formula	symmetry	system	functional	theoretical band gap [eV]	experimental value
monoclinic Bi$_{2}$InS$_{4}$I	C2/m, monoclinic	-	HSE06	2.1	-
rhombohedral HgZn$_{4}$S$_{2}$Te$_{3}$	R3m, rhombohedral	+1% biaxial strain in the (0001) plane, other dimensions held	HSE06	0.3	-
rhombohedral Ca$_{4}$N$_{2}$BrI	R-3m, rhombohedral	-	HSE06	3.4	-
orthorhombic Cs$_{3}$NbO$_{4}$	Imm2, orthorhombic	-1.5% biaxial strain in the (001) plane	r2SCAN	4.1	-
orthorhombic Zr$_{2}$TiV$_{6}$Mn$_{3}$	Immm, orthorhombic	+0.5% uniaxial strain along [001]	HSEsol	0.0	-
rhombohedral Cu$_{3}$Se$_{2}$	R32, rhombohedral	at 8 GPa	r2SCAN	0.0	-
triclinic C$_{23}$H$_{11}$F$_{5}$O$_{2}$S$_{2}$	P-1, triclinic	at 0.5 GPa	MS0	1.7	-
cubic CaF$_{2}$ (calcium fluoride)	Fm-3m, cubic	-	HSE06	9.3	band gap 12.0 eV (298 K)
beta-CuCNS	R3m, rhombohedral	+1.6% uniaxial strain along [11-20]	GLLB-SC	4.1	CuCNS (β, R3m): optical gap 3.6 eV (p-type, absorption edge at 345 nm, diffuse reflectance)
monoclinic KAuPSe$_{3}$	C2/m, monoclinic	-1.2% uniaxial strain along [100]	ωB97X	6.5	unstrained KAuPSe3 (C2/m): band gap 1.93 eV (powder, 295 K, diffuse reflectance absorption edge)
CrFeIr2	Pmmm	+3% biaxial strain in the (001) plane, other dimensions held	HSE06	0.0	-
rhombohedral IrCsS₂	R3m, no. 160	-	PBEsol	1.3	-
orthorhombic CdAg$_{3}$	Cmcm, orthorhombic	-	r²SCAN+D3(BJ)	0.0	-
rhombohedral MgFeCl$_{6}$	R-3, rhombohedral	-	optPBE-vdW	0.0	-
hexagonal Ru$_{3}$GaGe$_{2}$	P6$_{3}$/mmc, hexagonal	-	HSE06	0.0	-
monoclinic AlGaSSe$_{2}$	Cm, monoclinic	Cm order with 71% unlike pairs	GW (G0W0 from r²SCAN)	3.4	-